Crystal & Space group & Case & observed & Functional & V/N [A^3/atom] \\
\hline
Ruddlesden-Popper Ba2ZrO4 & I4/mmm & - & volume = 17.16 Å³/atom (diffraction) & LAK & 17.4 \\
FePt5Zn4 & P4/mmm & - & - & rVV10 & 14.8 \\
TaMoCN & P3m1 & under biaxial strain of +0.5% in the (0001) plane & - & SevenNet-0 (machine-learned potential) & 10.9 \\
ZrPt$_{2}$ intermetallic & Immm & - & - & DFT (r2SCAN) & 17.5 \\
SbAl4PAs4 & R3m & - & - & DFT (PBEsol) & 24.1 \\
Zr$_{4}$Ta$_{4}$SiGe$_{3}$ & Pm & - & - & HISS & 18.1 \\
Rb2Na2AuBr2Cl & P2/m & - & - & DFT (PBEsol) & 33.1 \\
Hf$_{4}$Co$_{2}$Cu intermetallic & R-3m & - & - & GAM & 17.6 \\
Mn$_{4}$Fe$_{2}$GaSn intermetallic & Pmmm & - & - & DFT (PBEsol) & 12.4 \\
TiTa$_{2}$NiAl$_{8}$ intermetallic & Fmmm & 80% unlike-species pairs, Fmmm ordering & - & PET-OMat-S (machine-learned potential) & 15.6 \\
Y$_{3}$As$_{2}$Bi & P-3m1 & 33% unlike-species pairs, P3m1 ordering & - & DFT (r2SCAN) & 26.8 \\
Mn4GaSn & Cmmm & - & - & DFT (r2SCAN) & 12.6 \\
PtCuAl$_{6}$ intermetallic & P4/mmm & - & - & EAM (force field) & 15.3 \\
K$_{2}$MgIBr$_{3}$ & Immm & at 1.5 GPa & - & SevenNet-0 (machine-learned potential) & 34.3 \\
strontium indium tin oxide (SrIn$_{2}$SnO$_{6}$) & R-3 & under biaxial strain of +1% in the (0001) plane & - & DFT (PBEsol) & 15.8 \\
MgYRh2Si2 & P-3m1 & - & - & MACE-MPA-0 (machine-learned potential) & 17.1 \\